First-principles data

Compound	Symmetry	System	Theory	Result	measured
cubic perovskite ZrBaO₃	-	-2.4% uniaxial deformation along [111]	PBEsol	lattice constant a 4.176 Å; theoretical density 6.309 g/cm³; average nearest-neighbor distance 2.255 Å; shortest Zr–neighbor distance in the first coordination shell 2.088 Å; d_max from Zr to its first coordination shell 2.088 Å; average transverse strain 0.671 %	unstrained ZrBaO3 (cubic, Pm-3m): density 6.26 g/cm³ (theoretical (X-ray) density); unstrained ZrBaO3 (perovskite, Pm-3m): a = 4.17 Å
WCoP	Pnma	+2% uniaxial deformation along [010]	PBEsol	lattice constant a 5.686 Å; lattice parameter b 3.785 Å; cell parameter along the c axis 6.663 Å; theoretical density 12.68 g/cm³; average nearest-neighbor distance 2.225 Å; shortest Co–neighbor distance in the first coordination shell 2.157 Å	-
MoVO₅	P4/n	-	PBE+U	lattice constant a 6.743 Å; cell parameter along the c axis 4.613 Å	a = 6.608 Å
ordered Sr₀.₅Ca₀.₅TiO₃	I4̄2m	(001) in-plane biaxial strain of +1.6%	PBEsol	lattice constant a 5.499 Å; cell parameter along the c axis 7.735 Å; theoretical density 4.535 g/cm³; average nearest-neighbor distance 2.067 Å; shortest O–neighbor distance in the first coordination shell 1.934 Å; d_max from O to its first coordination shell 1.974 Å	-
AlBBi₂	R3m	at p = 3 GPa	PBEsol	lattice constant a 4.070 Å; cell parameter along the c axis 20.77 Å; theoretical density 7.619 g/cm³; average nearest-neighbor distance 2.438 Å; mean bond length between the Bi site and its 4 nearest neighbours 2.535 Å	-
BN	P6̄m2	(0001) in-plane biaxial strain of +1%	rev-vdW-DF2	lattice constant a 2.536 Å; cell parameter along the c axis 6.480 Å; theoretical density 2.284 g/cm³; average nearest-neighbor distance 1.464 Å; shortest N–neighbor distance in the first coordination shell 1.464 Å; d_max from N to its first coordination shell 1.464 Å	unstrained BN (cubic (borazon), F-43m): density 3.45 g/cm³ (single crystal); unstrained BN (α-BN, graphite type, P-6m2): a = 2.504, c = 6.674 Å
ordered LiTa₀.₅Nb₀.₅O₃	R3	at p = 9 GPa	PBEsol	lattice constant a 5.102 Å; cell parameter along the c axis 13.48 Å; theoretical density 6.289 g/cm³; average nearest-neighbor distance 1.916 Å; shortest Ta–neighbor distance in the first coordination shell 1.894 Å; d_max from Ta to its first coordination shell 2.074 Å	-
ScMnWO6	C2/c	-	PBE+U	lattice constant a 5.256 Å; lattice parameter b 8.714 Å; cell parameter along the c axis 9.246 Å; interaxial angle β in the conventional cell 91.60 deg	-